Calculated properties

| compound | space group | case | functional | remark | result | observed |
|---|---|---|---|---|---|---|
| Ga5InS2Se4 | - | 2D sheet | DFT-PBEsol | - | mean nearest-neighbour (NN) spacing 2.425 Å; thickness t measured between outermost atomic centres 5.108 Å; lattice parameter a 3.733 Å; unit-cell parameter b 19.41 Å; average bond length from In to its 4 closest atoms 2.576 Å; average bond length from Ga to its 4 closest atoms 2.446 Å | - |
| ordered Hf0.75Zr0.25S2 | C2/m | Br replacing S (BrS) (site 1 of 4), 12.5% Br doping | DFT (LDA) | - | calculated widest band gap in the vicinity of the Fermi level 0.465 eV; calculated HOMO-LUMO energy gap ΔE_HL 0.000 eV | - |
| ordered Cd0.5Zn0.5Te | P3m1 | (11-20) face, t_film = 4.4 Å | HSE06@PBE | - | calculated E_g^dir 3.188 eV | - |
| Ni3Pd2 | C2/m | (100) face, t_film = 11.2 Å | DFT-PBE | - | surface energy 1.8 J/m² | - |
| NbWS4 | P-6m2 | V substituting for Nb, 1 in 4 | optB88-vdW | - | density of electronic states g(E) within roughly 0.4 eV on either side of the Fermi level 0.361 states/eV per atom; spin polarization near the Fermi level -5.05 %; net spin magnetisation per cell 1.188 μ_B; maximum spin magnetic moment on a single atom 0.535 μ_B | - |
| AlInGaAs3 | Cc | - | DFT-PBEsol | - | cell volume per atom 25 Å^3/atom | - |
| Zr2Ti2NbN5 | Immm | (010) surface, 6.6 Å film | DFT-PBEsol | - | workfunction 2.6 eV | - |
| CdMnCl4 | P2/m | sheet, 1 layer | rev-vdW-DF2 | - | maximum spin magnetic moment on a single atom 4.437 μ_B | - |
| rhodium(III) oxide (Rh2O3) | R-3c | - | WC | - | cell volume per atom 11 Å^3/atom | - |
| ordered AlP0.5As0.5 | R3m | (11-20) face, t_film = 11.8 Å | vdW-DF-cx | doubtful: it includes the strain energy of another functional's geometry | surface energy 1.0 J/m² | - |
| rhombohedral Ca3SiO5 | R3m | - | DFT-PBE | - | calculated widest band gap in the vicinity of the Fermi level 3.269 eV; calculated HOMO-LUMO energy gap ΔE_HL 3.269 eV | - |
| monoclinic lead chromate | - | (001) face, t_film = 3.5 Å | AM05 | doubtful | ionization potential 7.2 eV | - |
| ordered Sc0.75In0.25N | Fmmm | neutral missing In atom (VIn), 32 atoms per supercell, pure elements as reference | DFT-PBE | - | E_f 4.4 eV | - |
| Zn2STe | P-4m2 | neutral Zn vacancy, 32-atom cell | DFT-PBE | - | average outward displacement of the defect's nearest neighbors -0.108 Å; max. displacement of host atoms 0.309 Å | - |
| r-boron nitride | R3m | - | DFT (LDA) | - | formation energy from the elements -1.5 eV/atom | formation enthalpy -247.6 kJ/mol (r-BN (rhombohedral), 298 K, derived from measured w-BN to r-BN transformation enthalpy, transformation enthalpy calorimetry) |
| Mg2AgZn | Fm-3m | (110) surface, 11.7 Å film | DFT-PBE | - | surface energy 0.7 J/m² | - |
| Na4ZrCO6 | C2 | (100) surface, 4.7 Å film | PBE0@PBE | - | ionization potential 5.8 eV | - |
| 3R-niobium diselenide | R3m | 2D sheet, 3-layer | PBE+D3(BJ) | - | workfunction 5.5 eV | NbSe2 (P63/mmc): work function 5.9 eV |
| AlAs2Ga2P | P3m1 | (11-20) face, t_film = 7.9 Å | SCAN | - | E_vac − E_CBM 4.1 eV | - |
| ordered W0.5Mo0.5N | P63/mmc | neutral Mo-on-W antisite (MoW), 32-atom supercell, +0.75% in-plane biaxial strain, (0001)-oriented in the ordered crystal's frame, pure-element reservoirs | SCAN | doubtful: it includes the strain energy of another functional's geometry | E_f -0.8 eV | - |
| ordered Hf0.5Zr0.5N | P-6m2 | - | DFT-PBEsol | - | lattice parameter a 3.144 Å; cell length c 5.415 Å; D_calc 10.67 g/cm^3; mean nearest-neighbour (NN) spacing 2.258 Å; minimum interatomic distance 2.252 Å | - |
| Mo2TaW | Fm-3m | (110) face, t_film = 4.5 Å | DFT-PBE | doubtful: it includes the strain energy of another functional's geometry | surface energy 2.9 J/m² | - |
| Li4O10Si2TiZr | P4mm | - | MACE-MPA-0 (machine-learned potential) | - | cell volume per atom 11 Å^3/atom | - |
| CHfN2Nb2 | Imm2 | - | PET-OMat-S (machine-learned potential) | - | polycrystalline shear modulus in the Voigt-Reuss-Hill approximation 135.4 GPa; VRH-averaged elastic modulus E 348.1 GPa | - |